C8H5ClN4 [P-1] | r²SCAN+D3(BJ) | hole effective mass mh* harmonically averaged over directions: 2.075 m₀
hexagonal intermetallic Hf3Sn [P6_3/mmc], lattice parameters set to Ti3Sn values | PBEsol | electronic DOS in a window of about ±0.2 eV centered on the Fermi energy: 0.650 states/eV per atom
trigonal CdZn2SeTe2 [P3m1] | r2SCAN | second-order elastic constant C13: 30.86 GPa | second-order elastic constant C33: 94.15 GPa | second-order elastic constant C44: 18.25 GPa | Poisson's ratio νH in the Hill approximation: 0.313 | longitudinal wave velocity of the polycrystalline aggregate: 3.696 km s⁻¹ | transverse acoustic velocity vT in polycrystalline form: 1.927 km s⁻¹
monoclinic Li4CdN2 (lithium cadmium nitride) [C2/m], -2.4% equibiaxial strain in (0001) | LDA (remark: doubtful) | CBM effective mass: 0.62 m₀
NiAs-type niobium monosulfide [P6_3/mmc], uniaxially strained by -0.75% along [11-20] | r2SCAN | cell length a: 3.298 Å | lattice constant c: 6.645 Å | mass per unit volume: 6.665 g cm⁻³ | avg. NN distance rNN: 2.523 Å | distance from niobium to the closest atom in its first coordination shell: 2.523 Å | distance from niobium to the furthest atom in its first coordination sphere: 2.524 Å; vs expt.: unstrained NbS (NiAs type, P63/mmc): a = 3.32, c = 6.46 Å (with excess S, X-ray powder diffraction)
monoclinic RbAuCl4 (rubidium tetrachloroaurate) [P2_1/c], lattice parameters set to KAuCl4 values | HSE06@PBE | calculated minimum direct band gap: 2.656 eV
monoclinic intermetallic NiAu2 [C2/m], pressure: 16 GPa | HSE06 (remark: doubtful: the run may have ended in a false, metastable or unconverged electronic or spin state) | magnetic moment per atom: 0.31 μB/atom
trigonal In2CAt2 [P-3m1] | r²SCAN+D3(BJ) | V/N: 26.3 Å^3/atom
C4H8N2S4 [C2/m] | MACE-MPA-0 (machine-learned potential) (remark: doubtful: it includes the strain energy of another functional's geometry) | E_f: -0.13 eV per atom
monoclinic HgTl2PbBr4 (mercury thallium lead bromide) [C2/m], -1% equibiaxial strain in (100) | MVS | CBM effective mass: 0.34 m₀
D019 Fe3Ge [P6_3/mmc], -3.6% biaxial strain parallel to (0001), zero out-of-plane strain | MS2 | magnetic moment per atom: 1.58 μB/atom; vs expt.: unstrained Fe3Ge (hexagonal D0_19 (ε), P63/mmc): saturation moment per atom = 1.65 μB (0 K)
orthorhombic ordered Rb0.8Na0.2I [Immm] | PBEsol | E_f: -1.58 eV per atom
Ba4AlInSn2P2 [Pm] | PET-OMAD-S (machine-learned potential) | V/N: 34.5 Å^3/atom
La4Pt3Au [Pmm2] | PBEsol | cell length a: 3.950 Å | lattice parameter b: 4.568 Å | lattice constant c: 11.02 Å | mass per unit volume: 11.17 g cm⁻³ | avg. NN distance rNN: 2.990 Å
rhombohedral SrPd4O8 (strontium palladium oxide) [R-3m], +1.5% equibiaxial strain in (0001) | r2SCAN | out-of-plane strain normal to (0001): -1.743 %
rhombohedral CdCr2TiO6 (cadmium chromium titanium oxide) [R3] | PBEsol | θD from the mean sound velocity: 564.2 K
Pd5Cu [P-6m2] | EAM (force field) | Voigt–Reuss–Hill shear modulus: 46.97 GPa | modulus of elasticity (Hill average): 129.7 GPa | second-order elastic constant C11: 263.2 GPa | second-order elastic constant C12: 165.4 GPa | second-order elastic constant C13: 124.5 GPa | second-order elastic constant C33: 271.3 GPa
Rh3Sn4 [R-3m] | SevenNet-l3i5 (machine-learned potential) (remark: doubtful: the cell is unstable against strain in DFT) | second-order elastic constant C11: 121.8 GPa | second-order elastic constant C12: 112.3 GPa | second-order elastic constant C13: 75.56 GPa | second-order elastic constant C33: 106.8 GPa | second-order elastic constant C44: -1.73 GPa
rhombohedral C3H12GaN [R3m], pressure: 8 GPa | HSE06+D3 | cell length a: 8.228 Å | lattice constant c: 5.902 Å | mass per unit volume: 1.898 g cm⁻³ | avg. NN distance rNN: 1.213 Å | distance from hydrogen to the closest atom in its first coordination shell: 1.087 Å | distance from hydrogen to the furthest atom in its first coordination sphere: 1.531 Å; vs expt.: C3H12GaN (R3m) at ambient pressure: a = 9.297, c = 6.665 Å (150 K, diffraction)
Ba3Ni2O5 [Immm] | PBEsol+DMFT | largest long-lived d-shell local moment in the paramagnetic state: 1.790 Bohr magnetons | maximum equal-time d-shell moment: 1.855 Bohr magnetons
ScSiGeTaO8 [I-4m2] | r2SCAN | V/N: 10.8 Å^3/atom
rhombohedral Pb3ZnSTe3 [R3m], lattice parameters set to Cd3ZnSTe3 values | PBEsol (remark: doubtful: a control may not isolate what it is meant to, or may not be quite as described) | strong optical absorption onset E_onset at 10 μm⁻¹: 0.709 eV | spectral reflectance at 589 nm: 42.19 % | index of refraction at 589 nm: 3.630 | absorption index k at 589 nm: 1.917 | index of refraction at 193 nm: 0.961 | absorption index k at 193 nm: 2.046
monoclinic LiAuBi2Se4 (lithium gold bismuth selenide) [P2/m] | r2SCAN | V/N: 24.6 Å^3/atom
orthorhombic KLa2MnO5 (potassium lanthanum manganese oxide) [Immm], magnetic ordering: UUD | PBEsol | avg. NN distance rNN: 2.229 Å
Zr8In4Zn3Ga [I4/mmm] | PBEsol | V/N: 19.5 Å^3/atom
monoclinic Si3TeO8 [C2] | PBEsol | V/N: 13.9 Å^3/atom
monoclinic FeCo3Si2 (iron cobalt silicide) [C2/m], pressure: 5 GPa | PBEsol | cell length a: 6.649 Å | lattice parameter b: 3.839 Å | lattice constant c: 4.848 Å | mass per unit volume: 7.752 g cm⁻³ | avg. NN distance rNN: 2.306 Å | distance from cobalt to the closest atom in its first coordination shell: 2.247 Å
cubic Fe (iron) [Fm-3m], +1.5% uniaxial deformation along [111], cell otherwise fixed | PBEsol | avg. NN distance rNN: 2.410 Å | distance from iron to the closest atom in its first coordination shell: 2.410 Å | distance from iron to the furthest atom in its first coordination sphere: 2.434 Å
trigonal Al3Se2S [P3m1] | rev-vdW-DF2 | E_f: -0.82 eV per atom
tetragonal intermetallic V3Fe4 [I4/mmm], +2% equibiaxial strain in (001) | PBEsol (remark: doubtful) | out-of-plane strain normal to (001): -1.591 %
UCo2 [Fd-3m] | PBEsol | spin polarisation near the Fermi level: 24.81 % | maximum spin magnetic moment on a single atom: 0.677 Bohr magnetons
tetragonal ordered NbW0.5Mo0.5 [P4/mmm] | r2SCAN | calculated bandgap energy: 0.00 eV